First-principles data

Within r²SCAN+D3, chalcopyrite zinc tin arsenide is found to have a heat of formation of -0.25 eV atom⁻¹. Experiment gives it a formation enthalpy of -58.6 kJ/mol, or -0.152 eV/atom.

Within DFT (PBE), rutile SnO2 in P42/mnm is found to have a static k value of 13.0. Measurements on SnO2 (P42/mnm) find a static permittivity of 14 (cassiterite, natural mineral, dielectric-liquid separation method).

Within vdW-DF-cx, lutetium nickel borocarbide (LuNi2B2C) in I4/mmm is found to have an elastic modulus C33 of 320 GPa, an elastic modulus C44 of 57.4 GPa and an elastic modulus C66 of 151 GPa. Experimentally, it has a C33 of 306.8 GPa (77 K, ultrasonic phase method), a C44 of 59.7 GPa (77 K, ultrasonic phase method) and a C66 of 157.1 GPa (77 K, ultrasonic phase method).

erbium monosilicide (ErSi) in Cmcm was studied in BEEF-vdW, with its ensemble's spread, where its heat of formation equals -0.80 eV atom⁻¹.